* Cu4I3Cl (P-43m), -1.5% biaxial strain in the (001) plane: optB88-vdW orientationally averaged effective hole mass (harmonic average) 0.500 m₀
* C4H10N2O4 (P212121): SCAN+rVV10 mean atomic volume 7.5 Å³/atom; vs measured: volume = 8.11 Å³/atom (diffraction)
* TaPt2S4Te2 (C2/m): HSE06 theoretical band gap Eg 0.00 eV
* Al5Ga3N6Sb2 (Cm): r2SCAN E_form -0.49 eV/atom
* tin monosulfide (SnS) (P4/nmm), started as P4/nmm: r²SCAN+rVV10 mean atomic volume 25.3 Å³/atom; vs measured: SnS (Pnma): volume = 24.54 Å³/atom (diffraction)
* B2 TiRu, -1.5% uniaxial strain along [111]: HSE06 mean atomic volume 14.1 Å³/atom; vs measured: unstrained TiRu (Pm-3m): volume = 14.42 Å³/atom (diffraction)
* PtCoNi4 (Pmmm): MACE-MPA-0 (machine-learned potential) bulk elastic modulus 218 GPa
* MnFe2CoNi2 (Pmmm): PBEsol+DMFT maximum dynamically screened moment of a d shell in the paramagnetic state 3.326 μ_B, largest unscreened (instantaneous) d-shell local moment 3.532 μ_B